Ge₃Ga₂Te₆ (No. 160) was studied in rev-vdW-DF2, where its volume equals 27.3 A^3/atom.
kesterite-type CZTS was studied in PBE, where its volume equals 20.5 A^3/atom. In the lab, it shows a volume of 20.02 Å³/atom (293 K, diffraction).
GeCd2Zn5O8 (P3m1) was studied in PBEsol, where its volume equals 13.2 A^3/atom.
TaNbMoC₃ (No. 44) was studied in PBEsol, where its volume equals 10.7 A^3/atom.